formula; space group; system; theory; remark; result; experiment
orthorhombic KNbO₃; -; -; PBE0; -; calculated band gap 4.04 eV; -
TaCu; P-6m2; -; DFT-PBE; -; "C13 83.99 GPa; C33 284.3 GPa; C44 51.84 GPa"; -
TiNbC2; R-3m; -; DFT-r2SCAN; -; "DOS near EF (about ±0.2 eV) 0.298 states/eV per atom; average vF 6.620 10⁵ m/s"; -
trigonal Cd₂HgSeTe₂; P3m1; -; Stillinger-Weber (force field); -; lowest Γ-point phonon frequency excluding acoustic modes (imaginary reported as negative) 40.22 cm-1; -
cubic In₂O; Pn-3m; -; CHGNet 0.3.0 (machine-learned potential); -; volume per atom 22.8 A^3/atom; -
SnSi3CGe3; Cm; -1.2% uniaxial strain along [001]; DFT-PBE; -; "maximum distance from C to its first-shell neighbors 1.914 angstrom; mean lateral strain ε_lat 0.249 %"; -
orthorhombic Ba₂PbO₄; Pbam; -; DFT-PBEsol; -; volume per atom 17.5 A^3/atom; Ba2PbO4 (I4/mmm): volume 17.44 Å³/atom (diffraction)
monoclinic SnSi₅; C2/m; -; GFN1-xTB (tight binding); -; volume per atom 23.4 A^3/atom; -
tetragonal GeS₂; P4₂/nmc; -4.5% isotropic strain within the (001) plane; PBE+D3(BJ); -; (001) out-of-plane strain 3.838 %; -
InBSb2; P3m1; -0.8% biaxial strain in the (11-20) plane; DFT-PBEsol; doubtful: the k-mesh, or the interpolation on it, may be too coarse; DOS near EF (about ±0.2 eV) 0.259 states/eV per atom; -
monoclinic ZrCo₂NiGe₄; Pm; -; DFT-PBEsol; -; ⟨d⟩ from the Co site to its 10 NNs 2.648 angstrom; -
orthorhombic ordered Sn₀.₅Ge₀.₅Se; Pmn2₁; -; rev-vdW-DF2; -; volume per atom 25.3 A^3/atom; -